First-principles data

DFT-r2SCAN run on Ni7Ru (Fm-3m) finished: cell volume per atom = 11.1 Å^3/atom
DFT-r2SCAN run on LiLaW2O8 (P-1) finished: cell volume per atom = 13.4 Å^3/atom
HSEsol run on PbMg15Te8S8 (C2) finished: cell volume per atom = 27.6 Å^3/atom
r2SCAN+rVV10 run on CaMgGeO4 olivine finished: cell volume per atom = 12.7 Å^3/atom
DFT-r2SCAN run on Fe3Co3Ge2 (Pmmm) finished: cell volume per atom = 11.6 Å^3/atom
vdW-DF-cx run on ScSe3 (P2_1/m) finished: cell volume per atom = 22.6 Å^3/atom
r2SCAN+rVV10 run on Tb32GaPo31 (Pm-3m) finished: cell volume per atom = 31.3 Å^3/atom
r2SCAN+rVV10 run on Bi4Sb2Se9 (P-3m1) finished: cell volume per atom = 28.4 Å^3/atom
DFT-r2SCAN run on Ni2Si3 (Pnma) finished: cell volume per atom = 12.9 Å^3/atom
DFT-r2SCAN run on Sr2Ir3O8 (R-3m) finished: cell volume per atom = 14.1 Å^3/atom
B3LYP run on AgCu7P8N16 (I-4) finished: cell volume per atom = 10.1 Å^3/atom
DFT-r2SCAN run on Na3Ge3Mo2O12 (Ia-3d) finished: cell volume per atom = 11.9 Å^3/atom
r2SCANh run on NaCuMg28Al2O32 (Cmmm) finished: cell volume per atom = 9.2 Å^3/atom
r2SCAN+rVV10 run on W5Si3 (I4/mcm) finished: cell volume per atom = 14.2 Å^3/atom
DFT-r2SCAN run on Sc3BeSi3 (Imm2) finished: cell volume per atom = 16.9 Å^3/atom
DFT-r2SCAN run on Pr3Pd4Ge4 (Immm) finished: cell volume per atom = 20.1 Å^3/atom
DFT-HSE06 run on ordered Al2Ge1.75Si0.25O7 (P1) finished: cell volume per atom = 11.4 Å^3/atom
r2SCAN+rVV10 run on ZrTe3 (P21/m) finished: cell volume per atom = 29.6 Å^3/atom [measured: volume = 28.95 Å³/atom (293 K, diffraction)]
DFT-r2SCAN run on LaRh5P2 (Immm) finished: cell volume per atom = 15.7 Å^3/atom
r2SCANh run on Ag40ScSb7S32 (Cm) finished: cell volume per atom = 21.3 Å^3/atom
DFT-r2SCAN run on CaHfIr (P4/nmm) finished: cell volume per atom = 24.4 Å^3/atom
DFT-r2SCAN run on CuInSeS (I2_12_12_1) finished: cell volume per atom = 22.8 Å^3/atom
DFT-r2SCAN run on Ca4MgAu (F-43m) finished: cell volume per atom = 32.6 Å^3/atom
DFT-r2SCAN run on Li2Mg3 (R-3m) finished: cell volume per atom = 21.3 Å^3/atom